First-principles data

## trigonal MgZnO2 [P3m1], (0001)-plane biaxial strain: -4.5%, cell clamped out of plane
HSE06@PBE results
calculated minimum direct band gap: 3.861 eV
observed: MgZnO2 (alloy, P63mc): band gap 4.5 eV (film)

## cubic lead titanate, 5 GPa
hybrid DFT (HSE06) results
calculated band gap Eg: 2.65 eV

## In2TeS [Ima2], +1.2% biaxial strain in the (001) plane
PET-MAD-S 1.6 (machine-learned potential) results
strain energy per atom: 1.112 meV/atom
⟨σ∥⟩ (tension positive): 0.489 GPa

## monoclinic WTaS3Se [Pm]
PBE+D3(BJ) results
density of states within about 0.4 eV of the Fermi energy: 0.420 states/eV per atom

## ScInSe2Te, free-standing 2D crystal
DFT-PBEsol results
remark: doubtful
ionization potential: 5.01 eV

## cubic Cd3SiO [Pm-3m]
SevenNet-l3i5 (machine-learned potential) results
bulk modulus: 65 GPa

## gamma titanium aluminide
MACE-MPA-0 (machine-learned potential) results
total energy with respect to the P-6m2 structure: -152.2 meV/atom

## tetragonal dicobalt boride [I4/mcm], (001) biaxial strain, ε = +3%
LDA (VWN) results
total magnetic moment per atom: 0.52 Bohr magnetons per atom
observed: Co2B (I4/mcm): net moment 0.54 μB/atom (at a low temperature, by magnetometry, on a single crystal)

## monoclinic In2Al2S5O [C2]
HSE06@PBE results
calculated band gap Eg: 1.70 eV

## orthorhombic InGa2N2As [Imm2]
DFT-PBEsol results
density of states within about 0.2 eV of the Fermi energy: 0.158 states/eV per atom

## MoNi2Sn [Fm-3m], +1.5% biaxial strain in the (001) plane
DFT-PBE results
total magnetic moment per atom: 0.30 Bohr magnetons per atom

## orthorhombic titanium orthosilicate [Cmmm]
LDA+U results
electron effective mass m*: 0.87 mₑ